DFT results

formula & space group & system & lab value & functional & remark & result \\
\hline
HfSnPt2Se8 & P2/m & +2.4% uniaxial deformation along [100], cell otherwise fixed & - & r2SCAN+D3(BJ) & - & mean NN distance 2.564 Å; minimum first-shell distance around Se 2.522 Å; longest Se–X distance (X = first-shell neighbor) 2.704 Å \\
MoAl2 & Cmmm & - & - & PET-OMat-S (machine-learned potential) & - & bulk modulus 138 GPa \\
A15 Nb3Sb & - & - & volume 18.19 Å³/atom (diffraction) & vdW-DF3-opt2 & - & volume per atom 18.2 Å3/atom \\
MgScInSi & Pmmm & - & - & PET-OMat-S (machine-learned potential) & - & volume per atom 19.7 Å3/atom \\
WPd3 & I4/mmm & pressure: 10 GPa & - & HSE & - & volume per atom 14.1 Å3/atom \\
CrPd4 & I4/m & - & - & TASK & not the ground state & magnetic moment 0.73 Bohr magnetons per atom \\
InTiF5 & Imm2 & - & - & r²SCAN & - & E_f -3.13 eV atom⁻¹ \\
Rb3BrI2 & P-3m1 & - & - & N12 & - & electron effective mass m* 0.36 m_0 \\
BiTe & Fm-3m & - & volume 33.85 Å³/atom (diffraction) & BEEF-vdW & - & volume per atom 35.5 Å3/atom \\
chalcopyrite ZnGeAs2 & I-42d & - & formation enthalpy -73.2 kJ/mol & vdW-DF3-opt2 & - & E_f -0.13 eV atom⁻¹ \\
Ti5VC3 & P31m & - & - & SG4 & - & E_f -0.62 eV atom⁻¹ \\
anatase HfO2 & - & pressure: 6 GPa & HfO2 (phase not stated) at ambient pressure: band gap 5.68 eV (approximate value) & r2SCAN0 & - & calculated band gap E_g 7.33 eV \\
W2CuCS2 & P3m1 & - & - & PET-OMAD-S (machine-learned potential) & doubtful: the cell is unstable against strain in DFT & bulk modulus 170 GPa \\
RbOsF6 & R-3m & in the unit cell of CsOsF6 & - & HSE & doubtful: two programs disagree under PBEsol & mean bond length between the Rb site and its 12 nearest neighbours 3.293 Å \\
Ca2IrNi & R3m & - & - & LDA & - & magnetic moment 0.00 Bohr magnetons per atom \\
Rb4ClBr3 & Pm-3m & +1.2% axial strain in the [110] direction & - & LDA & - & calculated minimum direct band gap 3.923 eV \\